{"compound": "GeSi2N4", "space_group": "Cc", "method": "PBE", "atomic volume [Å3/atom]": 10.4}
{"compound": "NiCu5", "space_group": "C2/m", "system": "-2% biaxial strain in the (001) plane", "method": "PBEsol", "atomic volume [Å3/atom]": 10.8}
{"compound": "ReCu", "space_group": "P4/mmm", "method": "PBE", "atomic volume [Å3/atom]": 13.6}
{"compound": "pyrochlore AgTaO3", "space_group": "Fd-3m", "system": "+2.4% biaxial strain in the (110) plane", "method": "r2SCAN", "atomic volume [Å3/atom]": 14.6, "lab value": "unstrained AgTaO3 (R3c): volume 12.10 Å³/atom (diffraction)"}
{"compound": "NbW", "space_group": "Pm-3m", "method": "PET-OMAD-S (machine-learned potential)", "atomic volume [Å3/atom]": 16.5}
{"compound": "ordered TaNbCTe0.5S0.5", "space_group": "Pmm2", "method": "revPBE", "atomic volume [Å3/atom]": 15.1}
{"compound": "indium(III) nitride", "space_group": "P6_3/mmc", "method": "PBEsol", "atomic volume [Å3/atom]": 12.9, "lab value": "InN (P63mc): volume 15.39 Å³/atom (diffraction)"}
{"compound": "L12 Pt3Pb", "space_group": "Pm-3m", "method": "EAM (force field)", "atomic volume [Å3/atom]": 18.8, "lab value": "volume 16.71 Å³/atom (diffraction)"}
{"compound": "SiWO5", "space_group": "I4mm", "system": "P = 20 GPa", "method": "PET-OMat-S (machine-learned potential)", "atomic volume [Å3/atom]": 13.4}
{"compound": "CoAuCu2Sn4", "space_group": "P2/m", "system": "(001) in-plane biaxial strain of -2%", "method": "PBEsol", "atomic volume [Å3/atom]": 18.4}
{"compound": "AuCuSn2", "space_group": "P-6m2", "system": "(0001) in-plane biaxial strain of +0.8%", "method": "PBE", "atomic volume [Å3/atom]": 21.8}
{"compound": "GeSiN2O", "space_group": "P2_1", "system": "(100) in-plane biaxial strain of +3%", "method": "SevenNet-0 (machine-learned potential)", "atomic volume [Å3/atom]": 13.8}
{"compound": "Tb3Al", "space_group": "Pm-3m", "method": "SevenNet-0 (machine-learned potential)", "atomic volume [Å3/atom]": 27.2}
{"compound": "Sn2S3Se", "space_group": "Pm", "method": "PBE+D3(BJ)", "atomic volume [Å3/atom]": 23.2}
{"compound": "ordered Hf0.5Zr0.5O2", "space_group": "P-4m2", "system": "(110) in-plane biaxial strain of +0.8%", "method": "PBEsol", "atomic volume [Å3/atom]": 11.1}
{"compound": "MgNd", "space_group": "P4/mmm", "system": "(001) in-plane biaxial strain of +1%", "method": "r2SCAN", "atomic volume [Å3/atom]": 30.7, "lab value": "unstrained MgNd (Pm-3m): volume 28.76 Å³/atom (diffraction)"}